compound, symmetry, system, method, remark, volume [Å³/atom], experiment
La₄O₄TeS, Cmmm, -, r2SCAN meta-GGA, -, 21.2, -
Mg₂SiO₄, I4̄2d, -, DFT (PBEsol), -, 11.0, "Mg2SiO4 (Pnma): volume 10.37 Å³/atom (295 K, diffraction)"
NbMoB₂, Amm2, -, optB88-vdW, -, 11.0, -
Pd₂PtIn₃, P3̄m1, -, SevenNet-0 (machine-learned potential), -, 18.2, -
In2TeS, Pmn21, -, PET-MAD-S 1.6 (machine-learned potential), doubtful: it relaxed to a cell whose proportions differ from the given one's by over 8%, 29.4, -
FeNiCu₂, I4̄m2, -, MS-B86bl, -, 11.3, -
ScMg₂, Cmcm, -, HSE06 hybrid DFT, -, 23.1, -
SrAcAlO₄, I4mm, -, SevenNet-0+D3(BJ) (machine-learned potential), -, 13.1, -
Ba₄AsSbBr₂, P2/m, -, PET-MAD-S 1.6 (machine-learned potential), -, 40.8, -
Li₂PbBr₄, C2/m, -, r2SCAN meta-GGA, -, 30.5, -
ScNbSn, P4/nmm, -, OFR2, -, 21.2, -
Ta5Pd, P4/mmm, -, DFT (PBEsol), -, 17.2, -
Hf₅Al, Cmmm, -, HSE06 hybrid DFT, -, 21.4, -
HfAg₅, P6̄2m, -, DFT-LDA, -, 16.6, -
Zn₂SnSiAs₃P, P1, -, r2SCAN meta-GGA, -, 22.6, -
Ni₂AuAg, Fm3̄m, -, r2SCAN meta-GGA, -, 13.8, -
RhCoP, P4/nmm, -, r2SCAN+rVV10, -, 11.7, -
SmAs₂O₄Br, P4/mmm, -, DFT (PBEsol), -, 14.5, -
SrAg₂GaSn, I4mm, -, HISS, -, 23.9, -
Ba₂Au₃Pb, Pmm2, -, PET-MAD-S 1.6 (machine-learned potential), -, 30.3, -
Sc2C, R-3m, -, r2SCAN meta-GGA, -, 17.7, -
Fr₂ZnTe₂, Ibam, -, DFT (PBEsol), -, 42.8, -
Na₂PbSnCl₆, R3, -3% [0001] uniaxial strain, CHGNet 0.3.0 (machine-learned potential), -, 28.6, -
In₄P₃As, P3m1, +1.6% [0001] uniaxial strain, r2SCAN meta-GGA, -, 26.7, -